Simulation summary

defect chalcopyrite ZnGa₂Te₄; B3LYP; theoretical bandgap energy 2.08 eV [lab value: band gap = 1.35 eV (defect chalcopyrite, 298 K)]
rhombohedral LaFeO₃ in R3̄c, no. 167, -3% [0001] uniaxial strain, lateral dimensions fixed; HSE12; magnetic moment per atom 1.00 Bohr magnetons per atom [lab value: unstrained LaFeO3 (orthorhombic perovskite, Pnma): saturation moment per atom = 0.0088 μB (single crystal, in a saturating field, weak ferromagnetic moment of canted antiferromagnet, bulk)]
LuZr4 in I4/m; HSE06 hybrid DFT; E_form 0.13 eV/atom
TlCoCl₃ in P6₃/mmc, no. 194, (101̄0) biaxial strain, ε = -1.6%; PET-OMat-S (machine-learned potential); V/N 24.6 Å3/atom
ordered Sn₀.₃₇₅Ge₀.₆₂₅ in P4̄m2, no. 115, +1.5% biaxial (110) strain at constant perpendicular cell length; r2SCAN meta-GGA (remark: without LO-TO splitting); highest-frequency Γ mode without LO–TO splitting 250 cm⁻¹
CuNi₃In₄ in Im3̄m, no. 229; MACE-MPA-0 (machine-learned potential); Voigt–Reuss–Hill shear modulus 27.02 GPa; Young's modulus (Voigt–Reuss–Hill average) 74.78 GPa; C11 123.7 GPa; C12 99.10 GPa; C44 45.43 GPa; Poisson's ratio from the Hill-averaged bulk and shear moduli 0.384
CaZrCu₂ in P4/mmm, no. 123; AM05; E_form -0.05 eV/atom
Mg4YSc3Ir2 in Amm2, -0.75% biaxial strain in the (010) plane; PET-OMAD-S (machine-learned potential); lowest zone-centre optic mode frequency (negative when imaginary) 97.43 cm⁻¹
Zr₄CoNi in I422, no. 97; HSE06 hybrid DFT; theoretical bandgap energy 0.00 eV
HfW₃C₂As₂ in P3m1, no. 156, constrained to the HfTa₃C₂As₂ lattice; HSEsol+SOC; theoretical bandgap energy 0.00 eV
Mg₂BeZnSe₄ in I4̄2m, no. 121; DFT (PBEsol) (remark: without LO-TO splitting); highest-frequency Γ mode without LO–TO splitting 464 cm⁻¹
K₃Ag₃Sb₂ in R3̄m, no. 166; PET-OMat-S (machine-learned potential); V/N 32.2 Å3/atom
CuAgGaBO₄ in I4̄, no. 82; r2SCAN+D4; V/N 10.3 Å3/atom
N2S3O in Cc; HSE06+D3(BJ); theoretical lowest direct bandgap 3.188 eV
HgF₂ in P3m1, no. 156; r2SCAN meta-GGA (remark: doubtful: it includes the strain energy of another functional's geometry); E_form -1.53 eV/atom [lab value: HgF2 (fluorite (C1), Fm-3m): formation enthalpy = -422.6 kJ/mol (298.15 K)]
MnPb₂ in I4/mcm, no. 140; rev-vdW-DF2 (remark: not the ground state); V/N 23.1 Å3/atom
ordered Zr₂PSe₁.₅S₀.₅ in Pm, no. 6, -0.75% [100] uniaxial strain; rVV10 (remark: doubtful); DOS near EF (about ±0.2 eV) 0.371 states/eV per atom
MnCuF₆ in R3̄, no. 148, constrained to the MnAgF₆ lattice; DFT (PBEsol); magnetic moment per atom 0.50 Bohr magnetons per atom
BaN₂ in C2/c, no. 15; SevenNet-0 (machine-learned potential); E_form -0.61 eV/atom [lab value: formation enthalpy = -172 kJ/mol]
ordered AgMg₀.₅Zn₀.₅As in P4̄m2, no. 115; DFT (PBEsol); theoretical bandgap energy 0.00 eV
Ga₇N₅As₂ in R3m, no. 160; PET-MAD-S 1.6 (machine-learned potential); compression modulus 89 GPa
NbWCN in Pmn2₁, no. 31; PET-OMAD-S (machine-learned potential); V/N 10.5 Å3/atom
CuInSSe in I2₁2₁2₁, no. 24, -0.75% [001] uniaxial strain; HSE06 hybrid DFT; theoretical lowest direct bandgap 1.055 eV; E_strained − E_unstrained 0.175 meV atom⁻¹; tension-positive uniaxial stress -0.330 GPa [lab value: unstrained CuInSSe (I-42d): band gap = 1.25 eV (powder, diffuse reflectance)]
NbWS₄ in Amm2, no. 38; rVV10; theoretical bandgap energy 0.00 eV
YAg₂Al in P6₃/mmc, no. 194; vdW-DF; DOS near EF (about ±0.2 eV) 0.595 states/eV per atom
KLiSe in P6̄m2, no. 187; GW (G0W0@HSE06); theoretical bandgap energy 4.18 eV
HgPbSe₂ in P4̄m2, no. 115; r2SCAN meta-GGA; V/N 34.5 Å3/atom
Rh₅Zn in P4/mmm, no. 123, (001) biaxial strain, ε = +2.4%; HSE06 hybrid DFT; lowest zone-centre optic mode frequency (negative when imaginary) 92.46 cm⁻¹
ordered Al₀.₇₅Ga₀.₂₅Sb in P4̄3m, no. 215; HSE06 hybrid DFT (remark: doubtful: it includes the strain energy of another functional's geometry); energy of mixing ΔE_mix (reference states: GaSb and AlSb, both in space group F4̄3m) 1.544 meV atom⁻¹
Ba₃Sr₃SSe₃Te₂ in Cm, no. 8; DSH; theoretical bandgap energy 3.12 eV
V₅Pb in Cmmm, no. 65; DFT (PBEsol) (remark: without LO-TO splitting); highest-frequency Γ mode without LO–TO splitting 321 cm⁻¹
Sc₄Se₃SCl₄ in Fmm2, no. 42, (001) biaxial strain, ε = -1%; SevenNet-l3i5+D3(BJ) (machine-learned potential); V/N 23.4 Å3/atom